{"formula": "ZnCaPH", "sg": "P6_3mc", "case": "(11-20) facet, d_slab = 4.0 Å", "xc": "HSE06 hybrid DFT", "ionization energy [eV]": 5.11}
{"formula": "LaIrO4", "sg": "P21/c", "case": "Rh substituting for Ir, 1 in 4", "xc": "vdW-DF-cx", "remark": "doubtful: it includes the strain energy of another functional's geometry", "substitution energy [eV]": 0.29}
{"formula": "ceria (CeO2)", "sg": "Fm-3m", "case": "(111) surface, 6.2 Å film", "xc": "TASK", "computed smallest direct gap [eV]": 2.432, "experimental value": "bulk CeO2 (fluorite, Fm-3m): smallest direct gap 3.37 eV (powder, diffuse reflectance)"}
{"formula": "CsBaIrH6", "sg": "F-43m", "case": "Ni substituting for Ir, 1 in 8", "xc": "r2SCAN meta-GGA", "net spin moment of the cell [μB]": 1, "largest spin moment on one atom [μB]": 0.396}
{"formula": "Ni6Cu3Sn2Sb", "sg": "P-3m1", "xc": "DFT (PBEsol)", "remark": "without LO-TO splitting", "highest zone-center phonon [cm⁻¹]": 230}
{"formula": "MoSe2", "sg": "Pa-3", "xc": "HSE06 hybrid DFT", "computed band gap [eV]": 0.00, "experimental value": "MoSe2 (2H, P63/mmc): band gap 1.1 eV (indirect, bulk)"}
{"formula": "CuAg", "sg": "Cmmm", "case": "(001) facet, d_slab = 4.1 Å", "xc": "DFT (PBEsol)", "remark": "doubtful: the k-mesh, or the interpolation on it, may be too coarse", "density of states within about 0.2 eV of the Fermi level [states/eV per atom]": 0.363}
{"formula": "Nb2PdS6", "sg": "C2/m", "case": "neutral H_i defect, 27 atoms per supercell, pure elements as reference", "xc": "DFT-LDA", "remark": "doubtful: it includes the strain energy of another functional's geometry", "formation energy [eV]": -0.33}
{"formula": "NiRh5", "case": "(110) slab, ≈8-Å-thick layer, film plane {100} in the underlying cubic frame", "xc": "HSE06 hybrid DFT", "computed band gap [eV]": 0.00}
{"formula": "Cu3Pt4", "sg": "R3", "case": "neutral Pt_Cu defect, Cu-rich case, periodic cell with 28 atoms", "xc": "PET-OMat-S (machine-learned potential)", "formation energy [eV]": 0.33}
{"formula": "MnCr2V", "sg": "I4/mmm", "case": "(100) facet, d_slab = 4.0 Å", "xc": "HSE06 hybrid DFT", "remark": "doubtful: it includes the strain energy of another functional's geometry", "surface energy [J/m²]": 3.57}
{"formula": "PbI2", "sg": "P3m1", "case": "2D form, 2L", "xc": "HSE12", "electron affinity [eV]": 3.56}
{"formula": "Ta2TiHfGe2", "sg": "I4mm", "case": "Sc_Ta defect, substituted fraction x = 1/10", "xc": "r2SCAN meta-GGA", "substitution energy [eV]": 0.35}
{"formula": "Pb4AsI5", "sg": "P-1", "xc": "DD-RSH-CAM", "computed widest gap near the Fermi level [eV]": 1.426, "computed gap between filled and empty levels [eV]": 1.426}
{"formula": "GaNb", "sg": "I4_1/amd", "case": "(001) facet, d_slab = 9.8 Å", "xc": "TM", "remark": "doubtful: it includes the strain energy of another functional's geometry", "surface energy [J/m²]": 2.47}
{"formula": "CdInPSe", "case": "(11-20) film, about 8 Å thick (on the ordered crystal's own axes), with As for the outermost P", "xc": "DFT (PBEsol)", "electron affinity [eV]": 4.07}